formula, space group, system, functional, remark, "theoretical direct gap E_g,dir [eV]", measured
Pb3ZrTi2O9, Pmm2, -, DFT (PBEsol), -, 2.261, -
β-NaFeO2-type MgSiN₂, -, "biaxial ε_∥ = -1%, (010) plane", HSE06+D4, -, 6.016, "MgSiN2 (Pna21): smallest direct gap = 6.35 eV (film, optical transmittance)"
ZnTe, -, -, GW (G₀W₀@LDA), -, 1.953, band gap = 2.26 eV (298 K)
SiGe, Pmm2, "+3% biaxial strain in the (001) plane, other dimensions held", DFT (LDA), -, 0.390, -
CdHfBr₆, "R3, No. 146", -, PBE0@PBE, -, 4.931, -
Cs₂CuSbF₆, "P4/mmm, No. 123", -, PBE0, -, 2.310, -
Ga2AlP3, I-4m2, -, HSE06@PBE, -, 2.517, -
Cd₂SeTe, "P3m1, No. 156", -, DFT (PBE), -, 0.172, -
K₂TaNbO₆, "Amm2, No. 38", -, GW (G₀W₀@PBE), -, 3.057, -
WSe₂, -, "freestanding sheet, in the unit cell of WS₂", rev-vdW-DF2, -, 2.063, -
GaAl₅P₆, "Cm, No. 8", "biaxial ε_∥ = +3%, (100) plane", GLLB-SC, -, 2.623, -
Sn2GeSiO8, Pm, -1.5% biaxial strain in the (001) plane, HSE06@PBE, -, 3.533, -
cubic NaTaO₃, "Pm3̄m, No. 221", -, DFT (LDA), -, 2.941, "NaTaO3 (perovskite, Pnma): band gap = 4.0 eV (approximate)"
CuAuRe₂O₈, "I4̄, No. 82", -, hybrid DFT (HSE06), -, 1.893, -
Sn₃GeSi₃, "Cm, No. 8", -, DFT (r2SCAN), doubtful: the gap is so narrow that the bands may be crossed or inverted, 0.337, -
CsKCl₂, "Cmcm, No. 63", -, revPBE+D3(BJ), -, 4.746, -